First-principles data

Q: What does r²SCAN give for tetragonal Sc2Ta3TiFe6 in I4mm, no. 107?
A: The density ρ is 9.872 g/cc, the mean nearest-neighbour distance is 2.599 Å, the cell length a is 4.298 Å, the lattice parameter c is 18.50 Å, the mean Ti–neighbor distance (8 nearest neighbors) is 2.595 Å and the mean Ta–neighbor distance (8 nearest neighbors) is 2.599 Å.

Q: What does r2SCAN+rVV10 give for tetragonal WRu2Si in P4/mmm, no. 123?
A: The average DOS within approximately ±0.2 eV of the Fermi level is 0.515 states/eV per atom and the average band velocity magnitude at E_F is 5.640 10⁵ m/s.

Q: What does MACE-MPA-0 (machine-learned potential) give for hexagonal SrAl2O4 in P6_322, no. 182 (remark: without LO-TO splitting)?
A: The highest-frequency Γ mode without LO–TO splitting is 1001 1/cm.

Task: estimate the PBEsol result for tetragonal CsRb3S2 in P-4m2, no. 115 (remark: without LO-TO splitting).
Answer: highest-frequency Γ mode without LO–TO splitting 178 1/cm

Task: estimate the r²SCAN result for rhombohedral Li2MgZnH6 in R3, no. 146.
Answer: lowest optical phonon frequency at Γ (imaginary shown as negative) 148.1 1/cm, direction-averaged optical dielectric constant 4.349, direction-averaged n(0) 2.085 and extraordinary minus ordinary refractive index 0.030

Q: What does PBEsol give for monoclinic SnC3Si6 in Cm, no. 8?
A: The volume per atom is 15.0 Å^3/atom.

Q: What does PBEsol give for tetragonal RuRhPt2Al4 in P4mm, no. 99 (remark: without LO-TO splitting)?
A: The highest-frequency Γ mode without LO–TO splitting is 404 1/cm.

Q: What does optB86b-vdW give for tetragonal RbMg4Sb3 in P4/mmm, no. 123?
A: The formation energy from the elements is -0.50 eV per atom.

Q: What does r²SCAN give for rhombohedral LaAuO3 in R-3c, no. 167?
A: The volume per atom is 13.9 Å^3/atom.
In the lab, LaAuO3 (Pbcm) shows a volume of 15.02 Å³/atom (diffraction).

Task: estimate the PBEsol result for triclinic Ti5Cr in P-1, no. 2.
Answer: computed energy band gap 0.00 eV

Task: estimate the PET-OMAD-S (machine-learned potential) result for hexagonal MgPd2Zn3 in P6/mmm, no. 191.
Answer: shear modulus (VRH average) 41.90 GPa, isotropic Young's modulus in the Voigt–Reuss–Hill (VRH) scheme 111.4 GPa, elastic stiffness constant C11 142.9 GPa, elastic stiffness constant C12 80.17 GPa, elastic stiffness constant C13 79.23 GPa and elastic stiffness constant C33 238.0 GPa

Task: estimate the SCAN+rVV10 result for trigonal NbReS3Se in P3m1, no. 156 (remark: doubtful: the cell isn't fully relaxed).
Answer: magnetization M 0.03 μB/atom

Task: estimate the PET-OMAD-S (machine-learned potential) result for monoclinic Mg2Ge2PSb3 in C2, no. 5.
Answer: volume per atom 28.4 Å^3/atom

Task: estimate the HSE06 result for tetragonal CuLa2N2 in I4/mmm, no. 139 (remark: doubtful: it includes the strain energy of another functional's geometry).
Answer: formation energy from the elements -1.04 eV per atom

Q: What does BLYP give for monoclinic Nb2Ta3 in C2/m, no. 12?
A: The volume per atom is 18.8 Å^3/atom.

Q: What does LDA give for cubic NbCoGe in F-43m, no. 216?
A: The volume per atom is 14.6 Å^3/atom.

Task: estimate the optB86b-vdW result for CaCo2BP in I4mm.
Answer: computed energy band gap 0.00 eV

Q: What does GAM give for InGa3AlSb5 in R3m?
A: The bulk modulus is 38 GPa.

Q: What does HSE06 give for trigonal TiV3C2P2 in P3m1, no. 156?
A: The volume per atom is 11.1 Å^3/atom.

Q: What does r²SCAN give for triclinic BeZnSn2P2As2 in P1, no. 1?
A: The direction-averaged hole mass m_h (harmonic mean) is 0.204 m_e.

Q: What does HSE06 give for orthorhombic V2CuS4 in Imm2, no. 44 (at 5 gigapascals)?
A: The computed energy band gap is 0.00 eV.
As measured, V2CuS4 (spinel, Fd-3m) at ambient pressure has a band gap of 0 eV (a metal, no gap).

Q: What does MACE-MPA-0 (machine-learned potential) give for NiAlP in F-43m?
A: The volume per atom is 13.8 Å^3/atom.

Q: What does GFN1-xTB (tight binding) give for GaAl2P3 in I-4m2 (+1.2% uniaxial strain along [001])?
A: The volume per atom is 21.8 Å^3/atom.

Q: What does WC give for Nb2TiNi in P4mm (remark: doubtful)?
A: The average band velocity magnitude at E_F is 1.918 10⁵ m/s.

Q: What does OFR2 give for hexagonal ZrZnSi in P-6m2, no. 187?
A: The formation energy from the elements is -0.56 eV per atom.

Task: estimate the HISS result for monoclinic BaSr2CaTe4 in P2/m, no. 10 ((100) biaxial strain, ε_∥ = +1%, ε_⊥ = 0).
Answer: computed energy band gap 2.68 eV

Q: What does LDA give for Sn2PbSi in I-42d?
A: The bulk modulus is 51 GPa.

Q: What does vdW-DF3-opt1 give for hexagonal CsRbY2Se4 in P-6m2, no. 187?
A: The volume per atom is 30.4 Å^3/atom.

Q: What does HSE06 give for orthorhombic Sn6SSe3Te2 in Pmm2, no. 25 (with the lattice vectors of Pb6SSe3Te2)?
A: The computed energy band gap is 0.17 eV.

Task: estimate the AM05 result for orthorhombic Pb2HgSnS4 in Pmm2, no. 25.
Answer: average DOS within approximately ±0.4 eV of the Fermi level 0.159 states/eV per atom

Task: estimate the r²SCAN result for cubic Mg4Te3Se in Pm-3m, no. 221.
Answer: density ρ 4.649 g/cc, mean nearest-neighbour distance 2.922 Å, cell length a 5.845 Å, mean Se–neighbor distance (6 nearest neighbors) 2.922 Å and mean Te–neighbor distance (6 nearest neighbors) 2.922 Å

Task: estimate the optB86b-vdW result for orthorhombic Ta2Pb2CGe3 in Pmm2, no. 25.
Answer: average DOS within approximately ±0.2 eV of the Fermi level 0.463 states/eV per atom